crystal & symmetry & system & expt. & theory & remark & result \\
\hline
Bi$_2$S$_3$ & R$\bar{3}$m & - & Bi2S3 (Pnma): Young's modulus = 41.5 GPa & PET-OMat-S+D3(BJ) (machine-learned potential) & - & G$_H$ 18.89 GPa; aggregate Young's modulus Y (VRH) 48.22 GPa; C$_{11}$ 83.33 GPa; C$_{12}$ 27.27 GPa; C$_{13}$ 21.51 GPa; C$_{33}$ 39.54 GPa \\
BrCs & Pm$\bar{3}$m & on the lattice of CsI & - & MS2 & - & effective mass of electrons 0.38 m₀ \\
AsIn$_4$N$_3$ & Amm2 & -1% biaxial strain in the (010) plane & - & LDA & - & mean atomic volume 17.8 Å3/atom \\
AlF$_5$Ni & C2/m & +1.6% biaxial strain in the (001) plane, other dimensions held & - & r2SCAN & - & computed bandgap 2.81 eV \\
matlockite-type BrFSr & P4/nmm & - & - & LDA (VWN) & - & effective mass of electrons 0.39 m₀ \\
Ba$_2$O$_6$SbV & P4/mmm & - & - & MACE-MPA-0 (machine-learned potential) & - & lowest optical-branch frequency at the BZ center (negative for an imaginary mode) 83.06 cm-1 \\
Ni4CdGe & P-6m2 & - & - & PBE & - & D(E) averaged from about 0.2 eV below to about 0.2 eV above E$_F$ 0.658 states/eV per atom \\
calcite-type BGaO$_3$ & - & - & - & PBE & doubtful & hole effective mass m$_h$* harmonically averaged over directions 1.398 m₀ \\
Ir$_6$Si$_2$Ti & P$\bar{6}$ & at 9 GPa & - & PET-OMat-S (machine-learned potential) & - & mean atomic volume 14.1 Å3/atom \\
PtSe$_4$Sn & P2/c & -0.8% uniaxial strain along [010] & - & rev-vdW-DF2 & - & maximum distance from Sn to its first-shell neighbors 2.757 Å; strain averaged over the two transverse directions 0.702 % \\
GeSb$_2$Se$_4$ & - & free-standing 2D crystal, +0.75% biaxial strain in its plane & - & rev-vdW-DF2 & doubtful & IP 5.13 eV \\
Ge$_2$MoNi$_3$Si$_2$ & Pm & - & - & PBEsol & - & D(E) averaged from about 0.2 eV below to about 0.2 eV above E$_F$ 0.475 states/eV per atom \\
ordered Ga$_{1.5}$Al$_{0.5}$O$_3$ & Cm & +1% biaxial strain in the (100) plane & - & RPBE & - & effective mass of electrons 0.26 m₀ \\
ordered Hf$_{0.75}$Zr$_{0.25}$O$_2$ & P$\bar{4}$m2 & +1.6% biaxial strain in the (110) plane & - & LDA & - & effective mass of electrons 0.90 m₀ \\
Hf2CN & P4/mmm & - & - & PBEsol & - & D(E) averaged from about 0.4 eV below to about 0.4 eV above E$_F$ 0.214 states/eV per atom; energy relative to the R$\bar{3}$m ordering -3.063 meV/atom \\
ordered Ta$_{0.25}$Nb$_{0.75}$W & Cmmm & - & - & PET-MAD-S 1.6 (machine-learned potential) & - & B$_0$ 165 GPa \\